With r2SCAN meta-GGA, we obtain for CdHgTe2 (P-4m2) a Hill shear modulus of 13.98 GPa, a modulus of elasticity (Hill average) of 37.61 GPa, a C$_{11}$ of 63.38 GPa, a C$_{12}$ of 22.95 GPa and a C$_{13}$ of 34.89 GPa. With DFT (PBEsol), we obtain for Fe$_2$Co$_3$Pt$_3$ (P4mm) a magnetic moment per atom of 1.46 μB/atom. Calculations on Al$_5$GaN$_6$ (P31m) with optB88-vdW yield an average electron effective mass of 0.30 mₑ. Calculations on LaScTe3 (P3m1) with PBE+D3(BJ) yield a Hill shear modulus of 4.75 GPa, a modulus of elasticity (Hill average) of 13.40 GPa, a C$_{11}$ of 37.14 GPa, a C$_{12}$ of 19.58 GPa and a C$_{13}$ of 20.09 GPa. With DFT (PBEsol), we obtain for HfTi3Si4 (Pm) (+1% biaxial strain in the (001) plane) a distance from titanium to the furthest atom in its first coordination sphere of 2.808 Å and a perpendicular strain ε$_⊥$ along the (001) normal of -0.846 %. Experimentally, Pd (Fm-3m) has a shear modulus of 44.1 GPa (polycrystal, 293 K) and a Young's modulus of 121 GPa (isotropic mean value). Calculations on dhcp Pd (starting from the P63/mmc structure) with PET-OMAD-S (machine-learned potential) yield a Hill shear modulus of 31.94 GPa, a modulus of elasticity (Hill average) of 90.95 GPa and a total energy with respect to the face-centered cubic phase of 14.20 meV atom⁻¹. Calculations on Rb$_2$PbSnI$_6$ (P4/mmm) with DFT (PBE) yield an atomic volume of 50.9 A^3/atom. With DFT (PBEsol), we obtain for ordered Hf$_{0.5}$Zr$_{0.5}$GeO$_4$ (I-4) (+1.5% (100) biaxial strain) (remark: doubtful) an average electron effective mass of 0.79 mₑ. Calculations on Sr$_2$GaTaO$_6$ (I4/m) (-0.5% (001) biaxial strain) with DFT (PBE) (remark: doubtful) yield a hole effective mass (harmonic mean over directions) of 1.582 mₑ. With DFT (PBEsol), we obtain for La$_4$Mn$_3$FeSi$_4$ (Pmm2) (+3% (001) biaxial strain) an atomic volume of 19.9 A^3/atom. With DFT (PBE), we obtain for FeNiSi2O6 (R-3) (+2% biaxial strain in the (0001) plane) an a-axis length of 5.146 Å, a cell length c of 14.53 Å, a density of 3.987 g/cm3, an average nearest-neighbor distance of 1.714 Å, a distance from nickel to the closest atom in its first coordination shell of 2.148 Å and a distance from nickel to the furthest atom in its first coordination sphere of 2.148 Å. With SevenNet-l3i5 (machine-learned potential), we obtain for cubic perovskite MgTiO$_3$ a Hill shear modulus of 82.87 GPa, a modulus of elasticity (Hill average) of 216.2 GPa, a C$_{11}$ of 341.2 GPa, a C$_{12}$ of 106.2 GPa, a C$_{44}$ of 65.39 GPa and a Voigt-Reuss-Hill Poisson ratio ν$_{VRH}$ of 0.305. With MACE-MPA-0 (machine-learned potential), we obtain for ordered HfSn$_{0.5}$Ge$_{0.5}$O$_4$ (Immm) (-1.6% (001) biaxial strain) an atomic volume of 11.6 A^3/atom. With rev-vdW-DF2, we obtain for TaWCN (Pmm2) (-1.5% axial strain in the [001] direction) a density of states N(E) averaged over approximately E$_F$ ± 0.2 eV of 0.080 states/eV per atom, a strain energy per atom of 4.490 meV atom⁻¹ and a uniaxial stress (+ tensile, − compressive) of -9.331 GPa. With DFT (PBE), we obtain for ZnIn$_2$SiO$_6$ (R-3) an a-axis length of 5.335 Å, a cell length c of 13.17 Å, a density of 6.430 g/cm3, an average nearest-neighbor distance of 1.912 Å, a distance from indium to the closest atom in its first coordination shell of 2.107 Å and a distance from indium to the furthest atom in its first coordination sphere of 2.107 Å. With DFT (PBE), we obtain for Mg2Hg3SeTe4 (Imm2) an atomic volume of 33.9 A^3/atom. With GFN1-xTB (tight binding), we obtain for α-Si$_3$N$_4$ ((0001) biaxial strain, ε$_∥$ = -3%, ε$_⊥$ = 0) a strain energy per atom of 29.23 meV atom⁻¹ and an average in-plane normal stress (+ tensile, − compressive) of -14.33 GPa. Calculations on Hf$_3$ScN$_4$ (Pm-3m) with r2SCAN meta-GGA yield a density of 11.56 g/cm3, an average nearest-neighbor distance of 2.252 Å, an a-axis length of 4.505 Å and a mean distance d$_{avg}$ of the 6 nearest atoms from the Sc site of 2.252 Å. Calculations on MoMn$_2$Al$_8$ (C2/m) with DFT (PBE) yield an atomic volume of 14.3 A^3/atom. Calculations on ordered WS$_{0.5}$Se$_{1.5}$ (P3m1) with PET-OMat-S (machine-learned potential) (remark: doubtful: it includes the strain energy of another functional's geometry) yield a formation energy of -0.59 eV/atom. Calculations on BaHfInSi2 (Cmmm) with DFT (PBE) yield a formation energy of -0.24 eV/atom. When GaP (F-43m) is measured, the shear modulus is 55.3 GPa (isotropic average of measured elastic constants), the Young's modulus is 140 GPa, the C11 is 141.2 GPa (single crystal, 300 K), the C12 is 65.2 GPa (zinc blende) and the C44 is 71.6 GPa (293 K). Calculations on GaP with DFT (PBEsol) yield a Hill shear modulus of 53.22 GPa, a modulus of elasticity (Hill average) of 132.0 GPa, a C$_{11}$ of 134.4 GPa, a C$_{12}$ of 59.62 GPa and a C$_{44}$ of 67.39 GPa. Calculations on CoAu$_3$AgCd$_3$ (P4mm) with DFT (PBE) yield an atomic volume of 18.2 A^3/atom. Calculations on K4AgAuSbAs (Cm) with DFT (PBEsol) yield an atomic volume of 30.9 A^3/atom. With GW (G₀W₀@PBEsol), we obtain for tetragonal YOCl (P4/nmm) a calculated lowest direct bandgap of 6.692 eV. As measured, unstrained PbTiO3 (P4mm) has a density of 7.9 g/cm³ (single crystal). As measured, unstrained PbTiO3 (P4mm) has a = 3.899, c = 4.167 Å (158 K, diffraction). Calculations on tetragonal PbTiO3 (P4mm) (+2% biaxial strain in the (001) plane) with DFT (PBEsol) (remark: doubtful) yield a cell length c of 4.022 Å, a density of 8.008 g/cm3, a distance from lead to the furthest atom in its first coordination sphere of 2.822 Å and a perpendicular strain ε$_⊥$ along the (001) normal of -4.008 %. As measured, unstrained HfMn2 (P63/mmc) has a = 4.995, c = 8.213 Å (diffraction). With DFT-LDA, we obtain for HfMn$_2$ (P6$_3$/mmc) (-1% (11-20) biaxial strain) an a-axis length of 4.760 Å, a cell length c of 7.873 Å, a density of 12.26 g/cm3, an average nearest-neighbor distance of 2.487 Å, a distance from hafnium to the closest atom in its first coordination shell of 2.769 Å and a distance from hafnium to the furthest atom in its first coordination sphere of 2.949 Å. Calculations on Ti4AlSi3 (Pm) (-2.4% biaxial strain in the (010) plane) with DFT (PBEsol) yield a density of states N(E) averaged over approximately E$_F$ ± 0.2 eV of 0.516 states/eV per atom, a strain energy per atom of 14.98 meV atom⁻¹ and an average in-plane normal stress (+ tensile, − compressive) of -6.726 GPa. With DFT (PBEsol), we obtain for ordered Ag$_3$P$_{0.5}$As$_{0.5}$ (P4/mmm) an atomic volume of 16.6 A^3/atom. With r2SCAN meta-GGA, we obtain for a 2D slab of GeSe (remark: doubtful: it relaxed to a cell whose proportions differ from the given one's by over 8%) a conduction band minimum below the vacuum level of 3.33 eV. Calculations on ordered AlP$_{0.5}$As$_{0.5}$ (P3m1) (lattice parameters set to Ga$_2$PAs values) with PBE0@PBE yield a calculated band-gap energy of 3.04 eV. Calculations on SiGe (P3m1) (+2% uniaxial strain along [0001]) with DFT (PBE) yield an atomic volume of 22.3 A^3/atom.